| Crystal | Space group | System | Method | Remark | Result | experiment |
|---|---|---|---|---|---|---|
| monoclinic potassium gold sulfide KAu3S2 | No. 12 | - | DFT (PBE) | - | reciprocal of the direction-averaged inverse hole effective mass 1.990 m0 | - |
| monoclinic ordered Sn0.125Si0.875C | No. 6 | - | DFT (PBE) | - | shortest C–neighbor distance in the first coordination shell 1.829 Å; maximum first-shell C–neighbour separation r_max 2.137 Å | - |
| cubic Tl2TeCl6 | No. 225 | -2% uniaxial strain along [001] | DFT (PBE) | - | reciprocal of the direction-averaged inverse hole effective mass 2.659 m0 | - |
| trigonal Sc2Ge2Se2S3 | No. 156 | +1% biaxial strain in the (0001) plane | rVV10 | - | unit-cell edge length a 3.913 Å; unit-cell parameter c 15.51 Å; density 3.950 g/cm^3; average nearest-neighbor distance ⟨dNN⟩ 2.688 Å; shortest Ge–neighbor distance in the first coordination shell 2.750 Å; maximum first-shell Ge–neighbour separation r_max 2.845 Å | - |
| rhombohedral lithium niobium osmium oxide Li2NbOsO6 | No. 146 | - | DFT (PBEsol) | - | near-Fermi-level density of states (DOS, window half-width ≈ 0.2 eV) 0.580 states/eV per atom | - |
| tetragonal cadmium iron oxide (CdFe2O4) | No. 141 | -1% biaxial strain in the (001) plane | DFT (PBE) | - | largest local magnetic moment (spin contribution) 3.708 μ_B | - |
| orthorhombic FeCoPt2 intermetallic | No. 47 | - | EAM (force field) | - | atomic volume 12.8 A^3/atom | - |
| defect chalcopyrite mercury selenogallate | No. 82 | +2% biaxial strain in the (001) plane | DFT (PBEsol) | - | atomic volume 25.9 A^3/atom | - |
| orthorhombic ZrTa intermetallic | No. 65 | - | PET-OMAD-S (machine-learned potential) | - | lowest optical-branch frequency at the BZ center (negative for an imaginary mode) 62.12 cm^-1 | - |
| calomel (mercury monochloride) | - | - | DFT-LDA | - | c13 27.33 GPa; c33 85.27 GPa; c44 11.40 GPa; Voigt-Reuss-Hill Poisson ratio ν_VRH 0.373 | C13 15.64 GPa (Brillouin scattering), C33 80.4 GPa, C44 8.46 GPa (calomel, single crystal, 293 K), Poisson's ratio 0.352 (tetragonal, single crystal, 298 K, isotropic Hill average from single-crystal elastic constants, ultrasonic pulse) |
| galena (PbS) | Fm-3m | +2.4% uniaxial strain along [001] | PBE+SOC | - | lowest optical-branch frequency at the BZ center (negative for an imaginary mode) -57.47 cm^-1 | - |
| monoclinic ScAlSi2O7 | No. 5 | +1.5% biaxial strain in the (100) plane, other dimensions held | GLLB-SC | - | reciprocal of the direction-averaged inverse hole effective mass 3.043 m0 | - |
| orthorhombic ordered Mg0.4Zn0.6O | No. 44 | -0.75% biaxial strain in the (001) plane | DFT-LDA | - | atomic volume 11.5 A^3/atom | - |
| tetragonal CuAl3 intermetallic | No. 123 | - | r2SCAN meta-GGA | - | density 4.105 g/cm^3; average nearest-neighbor distance ⟨dNN⟩ 2.633 Å; unit-cell edge length a 2.767 Å; unit-cell parameter c 7.633 Å; minimum nearest-neighbour distance for Cu 2.588 Å | - |
| hexagonal YPt5 intermetallic | No. 191 | - | PET-OMat-S (machine-learned potential) | - | E_f -0.70 eV/atom | - |
| tetragonal zirconium iron phosphide Zr9Fe2P4 | No. 127 | - | DFT (PBE) | - | largest local magnetic moment (spin contribution) 0.000 μ_B | - |
| monoclinic molybdenum chromium arsenide MoCrAs4 | No. 3 | - | DFT (PBEsol) | - | atomic volume 17.5 A^3/atom | - |
| Co3PtGeSi3 | R3 | +1.2% biaxial strain in the (0001) plane | DFT (PBE) | - | near-Fermi-level density of states (DOS, window half-width ≈ 0.2 eV) 0.467 states/eV per atom; energy relative to the unstrained structure 3.186 meV atom⁻¹; mean in-plane normal stress in the tension-positive convention 3.448 GPa | - |
| HfPtSe4 | P2/m | - | DFT-LDA | doubtful: it includes the strain energy of another functional's geometry | E_f -0.76 eV/atom | - |
| trigonal ordered Sn0.5Si0.5C | No. 156 | -3% uniaxial strain along [0001] | PW91 | - | calculated lowest direct band-gap energy E_dir 2.212 eV | - |
| hexagonal trisodium antimonide | No. 194 | -2.4% biaxial strain in the (11-20) plane | DFT (PBEsol) | - | energy relative to the unstrained structure 6.734 meV atom⁻¹; mean in-plane normal stress in the tension-positive convention -1.300 GPa | - |
| rhombohedral lithium niobium bismuth oxide Li2NbBiO6 | No. 146 | - | r2SCAN meta-GGA | - | reciprocal of the direction-averaged inverse hole effective mass 2.012 m0 | - |
| Sr2RhO4 | I4/mmm | at 6 GPa | r2SCAN+rVV10 | - | near-Fermi-level density of states (DOS, window half-width ≈ 0.2 eV) 0.292 states/eV per atom; spin polarization near EF -85.81 %; largest local magnetic moment (spin contribution) 0.713 μ_B | - |
| cubic tungstia (WO3) | No. 221 | - | DFT (PBEsol) | doubtful: it includes the strain energy of another functional's geometry | relative energy E_rel (reference: P6/mmm structure) -0.06 meV atom⁻¹ | - |
| trigonal ordered Ga0.5Al0.5As | No. 156 | +3% biaxial strain in the (0001) plane | DFT (PBEsol) | - | strain along the (0001) plane normal -1.259 % | - |
| orthorhombic CuSbF4 | No. 65 | - | PET-MAD-S 1.6 (machine-learned potential) | - | E_f -1.84 eV/atom | - |
| W2MoO9 | Cmmm | -0.5% biaxial strain in the (001) plane | DFT (PBE) | - | energy relative to the unstrained structure 1.257 meV atom⁻¹; mean in-plane normal stress in the tension-positive convention -2.241 GPa | - |
| trigonal HfMoSe3Te | No. 156 | +2% biaxial strain in the (0001) plane | DFT-LDA | - | calculated E_gap 0.00 eV | - |
| orthorhombic tin lead hafnium oxide SnPbHf2O6 | No. 38 | +1% biaxial strain in the (010) plane | HSE06@PBE | - | calculated E_gap 3.31 eV | - |
| RbGeBrI2 | Cm | - | MACE-MPA-0 (machine-learned potential) | - | lowest optical-branch frequency at the BZ center (negative for an imaginary mode) 18.07 cm^-1 | - |
| MgZnSe2 | P3m1 | - | GW (G0W0 from PBE) | - | calculated lowest direct band-gap energy E_dir 2.696 eV | - |
| monoclinic AlB7N8 | No. 8 | at 1 GPa | DFT-LDA | doubtful | electron effective mass 1.02 m0 | - |